Calculated properties

- KNiCl3 (space group C2/m): SevenNet-0 (machine-learned potential) (remark: doubtful: it relaxed to a cell whose proportions differ from the given one's by over 8%) mean atomic volume 29 Å^3/atom [lab value: KNiCl3 (P63cm): volume = 23.80 Å³/atom (diffraction)]
- Rb2LiCoCl6 (space group P-3m1), (11-20) surface, 10.3 Å film: HSE06 ionization potential (IP) 7.4 eV
- CaCuSn (space group Pnma), point defect Pb_Sn, 1/8 substitution: LDA (remark: doubtful: it includes the strain energy of another functional's geometry) substitutional energy 0.5 eV
- ordered Zr0.75Ti0.25O2 (space group I-42m), point defect v_O^{0} (3-fold site), 24-site supercell: PBE0 theoretical maximum bandgap in the neighbourhood of the Fermi energy 3.018 eV, theoretical HOMO-LUMO gap 2.167 eV
- LaScNi2Sn2 (space group P-3m1), (10-10) facet, 7.6 Å thin film: PET-OMAD-S (machine-learned potential) γ_surf 1.5 J/m^2
- PtAgO2 (space group P2/m), (0 0 1) facet, 19.5 Å thin film: PBEsol γ_surf 0.6 J/m^2
- ordered CdS0.5Se0.5 (space group Pmmn): SevenNet-l3i5 (machine-learned potential) mean atomic volume 22 Å^3/atom
- La2Au2Ga (space group P4/mbm): r2SCAN+SOC density of states within about 0.2 eV of the Fermi energy 0.650 states/eV per atom
- Zr2NbIn (space group P4/mmm), (1 1 0) facet, 12.4 Å thin film: r2SCAN+D3(BJ) density of states within about 0.2 eV of the Fermi energy 1.095 states/eV per atom
- ordered Ga0.125Al0.875As (space group Amm2), point defect v_Al^{0} (site 2 of 4), 64-site supercell: r2SCAN+D3(BJ) total magnetization of the cell 3 μ_B, largest local magnetic moment (spin contribution) 0.325 μ_B
- VSiC2 (space group P3m1), neutral vanadium self-interstitial, 48-atom supercell, elemental reference states: LDA (remark: doubtful: it includes the strain energy of another functional's geometry) E_form 0.0 eV
- ordered Ta0.2Nb0.8Mn (space group P4/mmm), (1 0 1) facet, 11.9 Å thin film: N12 density of states within about 0.2 eV of the Fermi energy 0.734 states/eV per atom
- Sr3Sn5 (space group Cmcm): SCAN+rVV10 (remark: doubtful: it includes the strain energy of another functional's geometry) E_f -0.7 eV/atom
- Sc2AuAg3 (space group P4mm), point defect In_Au, 1/4 substitution: r2SCAN+SOC density of states within about 0.4 eV of the Fermi energy 0.309 states/eV per atom
- Mn2FeGaC (space group P4/mmm), point defect v_Fe^{0}, 30-atom supercell, elemental reference states: r2SCAN+rVV10 E_form 1.0 eV
- HfZr3CN3 (space group P4mm), neutral C vacancy, 32-atom cell, from the pure elements: MACE-MPA-0 (machine-learned potential) E_form 1.8 eV